First-principles data

ordered GaAs0.8Sb0.2 (I-4) was studied in DFT (r2SCAN), where its ρ equals 5.357 g/cm³, its mean nearest-neighbour (NN) spacing equals 2.474 angstrom, its cell parameter a equals 9.104 angstrom, its lattice parameter c equals 5.761 angstrom and its mean Ga-site bond distance (CN = 4) equals 2.495 angstrom.
SnGeSb2Se5 (R3m) was studied in rVV10, where its ρ equals 5.448 g/cm³, its mean nearest-neighbour (NN) spacing equals 2.827 angstrom, its cell parameter a equals 4.110 angstrom, its lattice parameter c equals 51.87 angstrom and its average Se-site bond length (first coordination sphere) equals 2.935 angstrom.
Within hybrid DFT (HSE06), SrLuCuSe2S (Cmc21) is found to have a ρ of 6.134 g/cm³, a mean nearest-neighbour (NN) spacing of 2.556 angstrom, a cell parameter a of 3.996 angstrom, a b-axis length of 13.41 angstrom, a lattice parameter c of 10.43 angstrom and an average distance from Se to the nearest atom of 2.470 angstrom.
beta-Ag2CdI4 (I-42m) was studied in hybrid DFT (HSE06), where its ρ equals 4.971 g/cm³, its mean nearest-neighbour (NN) spacing equals 2.833 angstrom, its cell parameter a equals 6.605 angstrom, its lattice parameter c equals 12.80 angstrom and its mean Cd-site bond distance (CN = 4) equals 2.821 angstrom.
Au3PS4 (Pmn2_1) was studied in hybrid DFT (HSE06), where its ρ equals 6.045 g/cm³, its mean nearest-neighbour (NN) spacing equals 2.152 angstrom, its cell parameter a equals 8.476 angstrom, its b-axis length equals 7.684 angstrom, its lattice parameter c equals 6.328 angstrom and its mean Au-site bond distance (CN = 4) equals 2.709 angstrom.
Within DFT (PBEsol), HgS (Pmmn) is found to have a ρ of 6.892 g/cm³, a mean nearest-neighbour (NN) spacing of 2.521 angstrom, a cell parameter a of 4.187 angstrom, a b-axis length of 13.00 angstrom, a lattice parameter c of 6.180 angstrom and a mean S-site bond distance (CN = 4) of 2.567 angstrom. Experimentally, HgS (phase not stated) has a density of 8.1 g/cm³ (given as specific gravity).
KBaHf2O6 (Fm-3m) was studied in DFT (r2SCAN), where its ρ equals 7.234 g/cm³ and its mean Hf-site bond distance (CN = 6) equals 2.082 angstrom.
rock-salt cadmium oxide was studied in r2SCAN+rVV10, where its ρ equals 8.281 g/cm³, its mean nearest-neighbour (NN) spacing equals 2.344 angstrom, its cell parameter a equals 4.687 angstrom and its mean Cd-site bond distance (CN = 4) equals 2.344 angstrom. Experimentally, CdO (Fm-3m) has a density of 8.15 g/cm³ (293 K, crystalline) and a = 4.695 Å (298 K).
Within DFT (r2SCAN), CdHg3S2Se2 (Cmm2) is found to have a ρ of 7.045 g/cm³, a mean nearest-neighbour (NN) spacing of 2.588 angstrom, a cell parameter a of 8.537 angstrom, a b-axis length of 8.545 angstrom, a lattice parameter c of 6.049 angstrom and a mean Cd-site bond distance (CN = 4) of 2.602 angstrom.
NbRhCoNi3 (R3m) was studied in DFT (r2SCAN) (remark: not the ground state), where its ρ equals 9.821 g/cm³, its mean nearest-neighbour (NN) spacing equals 2.452 angstrom, its cell parameter a equals 4.688 angstrom, its lattice parameter c equals 11.48 angstrom, its average distance from Ni to its 6 nearest neighbors equals 2.344 angstrom and its average distance from Co to its 6 nearest neighbors equals 2.344 angstrom.
Within DFT (r2SCAN), GaIn2N3 (P3m1) is found to have a ρ of 6.663 g/cm³, a mean nearest-neighbour (NN) spacing of 2.047 angstrom, a cell parameter a of 3.415 angstrom, a lattice parameter c of 8.422 angstrom and a mean N-site bond distance (CN = 4) of 2.098 angstrom.
Within DFT (r2SCAN), Pd2Co2Sr3BaN2 (Fmmm) is found to have a ρ of 6.045 g/cm³, a mean nearest-neighbour (NN) spacing of 2.435 angstrom, a cell parameter a of 6.975 angstrom, a b-axis length of 10.80 angstrom, a lattice parameter c of 11.07 angstrom and an average distance from Sr to its 2 nearest neighbors of 2.703 angstrom.
WTeCl4 (P-1) was studied in r2SCAN+D3(BJ), where its ρ equals 4.527 g/cm³, its mean nearest-neighbour (NN) spacing equals 2.328 angstrom, its cell parameter a equals 6.072 angstrom, its b-axis length equals 7.125 angstrom, its lattice parameter c equals 8.423 angstrom and its average Te-site bond length (first coordination sphere) equals 2.445 angstrom.
Within DFT (r2SCAN), AlGa3N2Sb2 (Pmm2) is found to have a ρ of 5.683 g/cm³, a mean nearest-neighbour (NN) spacing of 2.154 angstrom, a cell parameter a of 3.258 angstrom, a b-axis length of 4.008 angstrom, a lattice parameter c of 11.36 angstrom and a mean N-site bond distance (CN = 4) of 2.027 angstrom.
lithium gallium telluride (LiGaTe2) (P3m1) was studied in r2SCAN+rVV10, where its ρ equals 5.509 g/cm³, its mean nearest-neighbour (NN) spacing equals 2.758 angstrom, its cell parameter a equals 4.193 angstrom, its lattice parameter c equals 13.14 angstrom and its mean Li-site bond distance (CN = 4) equals 2.696 angstrom.
gallium(II) sulfide (GaS) (R-3m) was studied in r2SCAN+D3(BJ), where its ρ equals 3.930 g/cm³, its mean nearest-neighbour (NN) spacing equals 2.329 angstrom, its cell parameter a equals 3.586 angstrom, its lattice parameter c equals 23.17 angstrom and its shortest Ga nearest-neighbor distance equals 2.329 angstrom. When GaS (R-3m) is measured, a = 3.605, c = 23.45 Å (3-layer polytype, powder X-ray diffraction). When GaS (hexagonal, P63/mmc) is measured, the density is 3.75 g/cm³.
Within DFT (r2SCAN), Ba2SeH2 (I4/mmm) is found to have a ρ of 4.852 g/cm³, a mean nearest-neighbour (NN) spacing of 2.812 angstrom, a cell parameter a of 4.198 angstrom, a lattice parameter c of 13.81 angstrom and a mean Ba-site bond distance (CN = 4) of 2.640 angstrom.
Within DFT (r2SCAN), Hg3S2Te (Imm2) is found to have a ρ of 7.591 g/cm³, a mean nearest-neighbour (NN) spacing of 2.613 angstrom, a cell parameter a of 4.349 angstrom, a b-axis length of 13.05 angstrom, a lattice parameter c of 6.115 angstrom and a mean Hg-site bond distance (CN = 4) of 2.664 angstrom.
Within r2SCAN+D3(BJ), AlIn2GaTe2SeS (Cm) is found to have a ρ of 4.730 g/cm³, a mean nearest-neighbour (NN) spacing of 2.542 angstrom, a cell parameter a of 18.00 angstrom, a b-axis length of 3.974 angstrom, a lattice parameter c of 6.929 angstrom and a lattice parameter β (conventional cell) of 101.2 deg.
Within DFT (PBEsol), Sn2FeNi9 (Immm) is found to have a ρ of 9.598 g/cm³, a mean nearest-neighbour (NN) spacing of 2.470 angstrom, a cell parameter a of 3.644 angstrom, a b-axis length of 7.078 angstrom, a lattice parameter c of 11.02 angstrom and an average distance from Sn to its 12 nearest neighbors of 2.596 angstrom.
Within DFT (PBEsol), In2YRbF6 (R3) (remark: doubtful) is found to have a ρ of 4.061 g/cm³ and a lattice parameter c of 16.34 angstrom.
Cd3Pt4Ga (I4/mmm) was studied in DFT (r2SCAN), where its ρ equals 14.99 g/cm³, its mean nearest-neighbour (NN) spacing equals 2.779 angstrom, its cell parameter a equals 4.169 angstrom, its lattice parameter c equals 15.14 angstrom and its mean Ga-site bond distance (CN = 12) equals 2.814 angstrom.
ZnCd2SnO4 (Imma) was studied in DFT (r2SCAN), where its ρ equals 7.345 g/cm³, its mean nearest-neighbour (NN) spacing equals 2.172 angstrom, its cell parameter a equals 6.766 angstrom, its b-axis length equals 6.778 angstrom, its lattice parameter c equals 9.325 angstrom and its mean Sn-site bond distance (CN = 6) equals 2.445 angstrom.
Within hybrid DFT (HSE06), InLa2NaTe4 (P2/m) is found to have a ρ of 5.283 g/cm³, a mean nearest-neighbour (NN) spacing of 3.272 angstrom, a cell parameter a of 8.016 angstrom, a b-axis length of 4.630 angstrom, a lattice parameter c of 8.289 angstrom and a lattice parameter β (conventional cell) of 108.9 deg.